Calculated properties

With GW (G0W0@HSE06), we obtain for monoclinic Ba<sub>4</sub>Zn<sub>2</sub>PNAs<sub>2</sub> (Pm) (-1.5% isotropic strain within the (001) plane) (remark: doubtful: the step to a band edge, which was taken from another method's bands, may not hold here) a computed band gap of 1.2 eV.
Calculations on tetragonal BaRh<sub>2</sub>Bi<sub>2</sub> (I4/mmm) with LDA (VWN) yield a computed band gap of 0.0 eV.
With DFT-HSE06, we obtain for monoclinic TiMo<sub>2</sub>Si<sub>3</sub>Ge<sub>3</sub> (C2) (+2.4% axial strain in the [010] direction) a computed band gap of 0.0 eV.
With AM05, we obtain for Cs4MoS4 (P-43m) (on the lattice of Rb4MoS4) a computed band gap of 0.2 eV.
Measurements on unstrained HgGa2Se4 (defect chalcopyrite, I-4) find a band gap of 1.95 eV (298 K). Calculations on defect chalcopyrite HgGa<sub>2</sub>Se<sub>4</sub> (+3% [001] uniaxial strain, lateral dimensions fixed) with DFT-r2SCAN yield a computed band gap of 1.3 eV.
With DFT-HSE06, we obtain for BaCaCu8P4 (C2/m) (-0.75% biaxial strain in the (100) plane) a computed band gap of 0.0 eV.
Measurements on WSe2 (2H, P63/mmc) find a band gap of 1.2 eV (bulk, indirect). With HSEsol, we obtain for hexagonal WSe<sub>2</sub> (P-6m2) a computed band gap of 1.6 eV.
Calculations on NbCu2 (Fd-3m) with HSE12 yield a computed band gap of 0.0 eV.
With DFT-HSE06, we obtain for Mg3NbIr4 (Cmmm) a computed band gap of 0.0 eV.
With DFT-HSE06, we obtain for monoclinic CoPtAuAgSn<sub>4</sub> (Cm) a computed band gap of 0.0 eV.
With DFT-HSE06, we obtain for KNp2Te6 (Immm) (+3% biaxial strain in the (001) plane) a computed band gap of 0.0 eV.
Calculations on orthorhombic Fe<sub>4</sub>Pt<sub>3</sub>Ni (Pmmm) (fixed Fe<sub>4</sub>Co<sub>3</sub>Ni cell) with PBEsol+DMFT yield a computed band gap of 0.0 eV.
Calculations on Ti3MoC3N (R3m) (-0.75% biaxial strain in the (10-10) plane) with DFT-HSE06 yield a computed band gap of 0.0 eV.
Calculations on VCo6Ge (P4/mmm) (-0.5% biaxial strain in the (001) plane) with TASK (remark: doubtful) yield a computed band gap of 0.0 eV.
With DFT (LDA), we obtain for SrB2PbO6 (R-3) (+3% biaxial strain in the (0001) plane) a computed band gap of 2.0 eV.
With HISS, we obtain for Hf2ReCo3 (P63/mmc) a computed band gap of 0.0 eV.
Experimentally, unstrained CdGeAs2 (I-42d) has a band gap of 0.57 eV. Calculations on chalcopyrite CdGeAs2 (I-42d) (-2.4% biaxial strain in the (100) plane) with vdW-DF-C09 yield a computed band gap of 0.0 eV.
Calculations on hexagonal Ni<sub>9</sub>InSn<sub>2</sub> (P-6m2) with AM05 yield a computed band gap of 0.0 eV.
Experiment gives MnGe (P213) a band gap of 0 eV (a metal, no gap). With HSEsol, we obtain for MnGe (P6/mmm) a computed band gap of 0.0 eV.
With HSE06+D3(BJ), we obtain for C10H6F6N2O2 (P-1) (at 6 GPa) (remark: doubtful: the cell isn't fully relaxed) a computed band gap of 3.7 eV.
With SCC-DFTB+LJ (tight binding), we obtain for C38H52N2O2 (P-1) a computed band gap of 2.6 eV.
As measured, unstrained Mn0.5Cd0.5S (alloy) has an optical gap of 2.24 eV (powder, direct-gap plot, (αhν)^2, diffuse reflectance Tauc plot). With DFT-HSE06, we obtain for CdMnS2 (Cm) (+1% biaxial strain in the (100) plane) a computed band gap of 2.7 eV.
With DFT-HSE06, we obtain for Au7Pt (I4/mmm) a computed band gap of 0.0 eV.
Calculations on hexagonal BaSrSi<sub>4</sub> (P6/mmm) with HSEsol yield a computed band gap of 0.0 eV.